According to SevenNet-l3i5 (machine-learned potential), rhombohedral Mg₃ZnSi₄N₈ [R-3m] has an elastic constant C44 of 80.45 GPa, a highest zone-centre vibration of the computed cell of 774.7 cm⁻¹, an energy of mixing from ZnSiN2 and MgSiN2 in the R-3m structure of -10.28 meV/atom, a Poisson's ratio (Hill average) of 0.269, a longitudinal speed of sound in a polycrystal of 9.359 km/s and a transverse speed of sound in a polycrystal of 5.263 km/s.

At the PET-OMAD-S (machine-learned potential) level, AuCuSb2 [P-3m1] shows an elastic constant C44 of 24.54 GPa, a Poisson's ratio (Hill average) of 0.380, a longitudinal speed of sound in a polycrystal of 3.504 km/s, a transverse speed of sound in a polycrystal of 1.543 km/s and an elastic Debye temperature of 188.3 K.

According to PET-OMat-S (machine-learned potential), tetragonal CaWO₄ (calcium tungstate) [I4₁/a] has an elastic constant C44 of 22.18 GPa, a Poisson's ratio (Hill average) of 0.387, a longitudinal speed of sound in a polycrystal of 4.071 km/s, a transverse speed of sound in a polycrystal of 1.748 km/s and an elastic Debye temperature of 246.6 K. Experimentally, it has a C44 of 34 GPa (single crystal, 293 K), a Poisson's ratio of 0.299 (tetragonal, 293 K, Hill average of single-crystal elastic constants), a longitudinal speed of sound of 4.553 km/s (tetragonal, 295 K, Hill average of measured adiabatic single-crystal elastic constants), a transverse speed of sound of 2.472 km/s (tetragonal, 293 K, Hill average of single-crystal elastic constants) and a Debye temperature of 246.5 K (from elastic constants extrapolated to 0 K, counting 2 ions (Ca, WO4) per formula unit).

At the MACE-MPA-0+D3(BJ) (machine-learned potential) level, trigonal In₂SeS [P-3m1] shows an elastic constant C44 of 9.60 GPa and a Poisson's ratio (Hill average) of 0.286.

At the GFN1-xTB (tight binding) level, rhombohedral Sn₂Si₃Ge₅ [R3m] shows an elastic constant C44 of 25.62 GPa, a Poisson's ratio (Hill average) of 0.307 and a Vickers hardness (empirical estimate) of 4.560 GPa.

At the PET-OMat-S (machine-learned potential) level, trigonal AgCu [P3m1] shows an elastic constant C44 of 26.51 GPa, a Poisson's ratio (Hill average) of 0.373, a longitudinal speed of sound in a polycrystal of 3.951 km/s, a transverse speed of sound in a polycrystal of 1.776 km/s and an elastic Debye temperature of 241.9 K.

According to EAM (force field), tetragonal FeCoNi [I4mm] has an elastic constant C44 of 109.0 GPa, a Poisson's ratio (Hill average) of 0.338, a longitudinal speed of sound in a polycrystal of 5.181 km/s, a transverse speed of sound in a polycrystal of 2.563 km/s and an elastic Debye temperature of 382.8 K. In experiments on FeCoNi (alloy, Fm-3m), the Poisson's ratio is 0.34 (isotropic average from single-crystal sound velocities).

According to PET-OMat-S (machine-learned potential), GaAl4As3Sb2 [R3m] has an elastic constant C44 of 28.97 GPa, a Poisson's ratio (Hill average) of 0.259, a Vickers hardness (empirical estimate) of 4.862 GPa, a longitudinal speed of sound in a polycrystal of 4.921 km/s, a transverse speed of sound in a polycrystal of 2.807 km/s and an elastic Debye temperature of 312.5 K.

At the MACE-MPA-0 (machine-learned potential) level, tetragonal HfNbGe₂O₈ [P422] shows an elastic constant C44 of 59.61 GPa and a highest zone-centre vibration of the computed cell of 718.4 cm⁻¹.

At the PET-OMat-S+D3(BJ) (machine-learned potential) level, rhombohedral BiSbSeTe₂ [R3m] shows an elastic constant C44 of 31.35 GPa and a Poisson's ratio (Hill average) of 0.284.

According to PET-MAD-S 1.6+D3(BJ) (machine-learned potential), 3R-molybdenum sulfide selenide has an elastic constant C44 of 17.95 GPa and an energy of mixing from MoS2 and MoSe2 in the R3m structure of 9.287 meV/atom.

At the DFT-PBEsol level, rhombohedral Cd₂AsCl [R3m] (remark: doubtful) shows an elastic constant C44 of 5.72 GPa, a Poisson's ratio (Hill average) of 0.364, a longitudinal speed of sound in a polycrystal of 3.094 km/s, a transverse speed of sound in a polycrystal of 1.432 km/s and an elastic Debye temperature of 157.1 K.

According to PET-MAD-S 1.6 (machine-learned potential), trigonal SnSi₂CGe₂ [P3m1] has an elastic constant C44 of 47.06 GPa, a Poisson's ratio (Hill average) of 0.239, a Vickers hardness (empirical estimate) of 8.235 GPa, a longitudinal speed of sound in a polycrystal of 5.802 km/s, a transverse speed of sound in a polycrystal of 3.396 km/s and an elastic Debye temperature of 416.9 K.

At the MACE-MPA-0+D3(BJ) (machine-learned potential) level, hexagonal WMoS₄ [P-6m2] shows an elastic constant C44 of 11.29 GPa and a Poisson's ratio (Hill average) of 0.258.

At the rigid-ion Morse (force field) level, tetragonal ZrSnGeSiO₈ [I-4] shows an elastic constant C44 of 59.66 GPa, a highest zone-centre vibration of the computed cell of 909.4 cm⁻¹ and an energy of mixing from Zr2GeSiO8 and Sn2GeSiO8 in the I-4 structure of 0.407 meV/atom.

At the PET-MAD-S 1.6 (machine-learned potential) level, rhombohedral Ga₂CS [R3m] shows an elastic constant C44 of 39.41 GPa.

At the MACE-MPA-0 (machine-learned potential) level, hexagonal TaNbC₂ [P-6m2] shows an elastic constant C44 of 39.79 GPa.

According to PET-OMat-S (machine-learned potential), tetragonal YNbPd [I4mm] has an elastic constant C44 of 43.84 GPa, a Poisson's ratio (Hill average) of 0.327, a longitudinal speed of sound in a polycrystal of 4.351 km/s, a transverse speed of sound in a polycrystal of 2.206 km/s and an elastic Debye temperature of 267.3 K.

At the MACE-MPA-0 (machine-learned potential) level, tetragonal TiTaO₄ [I-4m2] shows an elastic constant C44 of 34.09 GPa.

At the PET-OMAD-S (machine-learned potential) level, rhombohedral Hg₅Se₂Te₃ [R3m] shows an elastic constant C44 of 10.26 GPa.

At the PET-OMat-S (machine-learned potential) level, tetragonal YScN₂ [P4/mmm] shows an elastic constant C44 of 135.5 GPa, a Poisson's ratio (Hill average) of 0.195, a longitudinal speed of sound in a polycrystal of 8.228 km/s, a transverse speed of sound in a polycrystal of 5.065 km/s and an elastic Debye temperature of 703.4 K.

At the PET-MAD-S 1.6+D3(BJ) (machine-learned potential) level, trigonal BiSbI₆ [P312] shows an elastic constant C44 of 4.00 GPa.

According to MACE-MPA-0 (machine-learned potential), rhombohedral Al₃BiO₆ [R3] has an elastic constant C44 of 70.43 GPa, a highest zone-centre vibration of the computed cell of 724.3 cm⁻¹, a Poisson's ratio (Hill average) of 0.290, a longitudinal speed of sound in a polycrystal of 6.740 km/s, a transverse speed of sound in a polycrystal of 3.667 km/s and an elastic Debye temperature of 559.5 K.

At the PET-OMat-S (machine-learned potential) level, rhombohedral BaYbPBr [R3m] (remark: doubtful: it relaxed to a cell whose proportions differ from the given one's by over 8%) shows an elastic constant C44 of 17.02 GPa.